Computed values

cubic AlN in F-43m, biaxial ε_∥ = +0.8%, (001) plane by PBE => static dielectric constant 8.8; vs lab value: AlN (F-43m): static permittivity = 8.07 (film, from the ellipsometric dielectric function)
rhombohedral LuAlO3 in R3c, in the InAlO3 lattice by PBE => static dielectric constant 14.9; vs lab value: LuAlO3 (hexagonal): static permittivity = 10 (film, accumulation capacitance)
β-Li3VO4, biaxial ε_∥ = +0.75%, (001) plane by PBEsol => static dielectric constant 6.8; vs lab value: unstrained Li3VO4 (Pmn21): static permittivity = 6.65 (powder, microwave dielectric measurement)
double perovskite Ba2MgWO6, under uniaxial strain of -3% in the [001] direction by PBE => static dielectric constant 24.2; vs lab value: unstrained Ba2MgWO6 (complex perovskite, Fm-3m): static permittivity = 19 (at microwave frequency)
kalsilite (KAlSiO4) in P63, +2% biaxial strain in the (0001) plane by PBEsol (remark: doubtful) => static dielectric constant 8.5
rhombohedral Ga7P5As2 in R3m by PBE (remark: doubtful) => static dielectric constant 14.1
BaSnS2 in P21/c by r2SCAN => static dielectric constant 14.8
monoclinic Sc4InGaN6 in Pm by PBEsol (remark: doubtful) => static dielectric constant 56.8
orthorhombic Mg3ZnO4 in Cmmm by PBEsol => static dielectric constant 12.7
ilmenite NaSbO3 in R-3, biaxial ε_∥ = +2.4%, (0001) plane by PBE => static dielectric constant 8.8
tetragonal LaOCl by PBE => static dielectric constant 17.8; vs lab value: LaOCl (P4/nmm): static permittivity = 10.8 (nanostructure, along c)
trigonal InGaAlN3 in P3m1 by PBE (remark: doubtful) => static dielectric constant 12.1
rhombohedral Li8TiO6 in R-3 by PBE => static dielectric constant 18.0
monoclinic Ga3Al5N8 in Pm by r2SCAN => static dielectric constant 8.8
tetragonal Sr2SnTiO6 in I4/m by PBEsol => static dielectric constant 30.8
orthorhombic KLaZr2O6 in Pmm2 by PBE => static dielectric constant 67.0
orthorhombic CaMgF4 in Cmmm, under uniaxial strain of +1.2% in the [100] direction by PBE => static dielectric constant 6.4
ScGaO3 in R32 by PBE => static dielectric constant 20.1
trigonal ScInGaN3 in P3m1 by PBEsol => static dielectric constant 47.0
cubic perovskite RbZnF3 in Pm-3m by PBEsol => static dielectric constant 8.1
SnPtS4 in C2/m by PBE+D3(BJ) => static dielectric constant 15.4
wurtzite GaP in P63mc by PBE (remark: doubtful) => static dielectric constant 12.5; vs lab value: GaP (F-43m): static permittivity = 11.02 (low temperature, from fit to distant pair lines, donor-acceptor pair spectra)
orthorhombic Na4Mg2SeS3 in Fmm2, under uniaxial strain of +1.5% in the [010] direction by PBEsol => static dielectric constant 6.9
cubic Ba2PbTiO6 in Fm-3m by PBE => static dielectric constant 62.7